Computed values

tin zinc selenide SnZnSe₂, 2D sheet, 2L, θ = 180°, Se atop Se
functional: PBE+D3
calculated band-gap energy: 0.54 eV

monoclinic SiGeN₂O [#8], superlattice period 2 + 2
functional: GGA-PBE
calculated band-gap energy: 3.53 eV

tungsten disulphide, 2D sheet, 2L, θ = 180°, S atop S
functional: LDA (VWN)
calculated band-gap energy: 1.60 eV

anatase titania
functional: LDA
calculated band-gap energy: 2.03 eV
expt.: band gap = 3.2 eV (anatase)

thallous oxide, 2D sheet, 2L, θ = 180°, Tl atop Tl
functional: GGA-PBEsol
calculated band-gap energy: 0.36 eV

TaNbAsP [Pm], 2 + 2 superlattice
functional: GGA-PBE
calculated band-gap energy: 0.00 eV

WSeTe, 2D sheet, 2L, θ = 180°, Se atop Te
functional: GGA-PBE
calculated band-gap energy: 0.82 eV

Y2Te2Se, sheet, two layers, turned 180°, Te over Te
functional: HSE
calculated band-gap energy: 1.24 eV

PbBi2Te4, sheet, two layers, parallel, Te over a deeper Te
functional: LDA
calculated band-gap energy: 0.52 eV

orthorhombic SiGeS₄ [#57], superlattice period 2 + 2
functional: PBE+D3(BJ)
calculated band-gap energy: 1.93 eV

orthorhombic TaGeSi [#43]
functional: MS2
calculated band-gap energy: 0.00 eV
expt.: TaGeSi (phase not stated): band gap = 0 eV (metallic, no gap)

Al2TeSe, sheet
functional: HSE06@PBE
calculated band-gap energy: 2.19 eV

diamond cubic Si [Fd-3m]
functional: GW (G0W0 from PBE)
calculated band-gap energy: 1.08 eV
expt.: band gap = 1.12 eV (cubic, 298 K)

ScAlN2 [P4/mmm]
functional: GGA-PBEsol
calculated band-gap energy: 0.59 eV

Ge₂SbBiSe₅, 2D sheet, 2L, θ = 180°, Se atop Sb
functional: HSE
calculated band-gap energy: 0.69 eV

VPO₃, 2D sheet
functional: PBE+D3(BJ)
remark: doubtful: a missing or small moment may come from starting with too little spin, or none
calculated band-gap energy: 0.20 eV

monoclinic indium aluminum arsenide In₃AlAs₄ [#8]
functional: GW (G0W0 from PBE)
calculated band-gap energy: 0.76 eV

WSe2, sheet, two layers, parallel, Se over W
functional: r2SCAN+rVV10
calculated band-gap energy: 1.51 eV

tetragonal SrAl₄ intermetallic [#139]
functional: LDA
calculated band-gap energy: 0.00 eV

monoclinic In₃GaAl₂Sb₃As₃ [#6], superlattice period 2 + 2
functional: r²SCAN
calculated band-gap energy: 0.36 eV

tetragonal sodium silver selenide NaAgSe [#129], superlattice period 1 + 1
functional: GW (G0W0 from PBE)
calculated band-gap energy: 0.91 eV

BaSrHfZrO6 [P4/mmm], 2 + 2 superlattice
functional: HSE06@PBE
calculated band-gap energy: 5.17 eV

hexagonal yttrium manganese nickel oxide Y₂MnNiO₆ [#187], superlattice period 1 + 1
functional: LDA
calculated band-gap energy: 0.00 eV
expt.: Y2MnNiO6 (monoclinic B-site ordered double perovskite, P21/c): band gap = 1.68 eV (ceramic, UV-visible absorption)

WSSe, 2D sheet, 2L, θ = 180°, S atop W
functional: PBE+D3(BJ)
calculated band-gap energy: 1.01 eV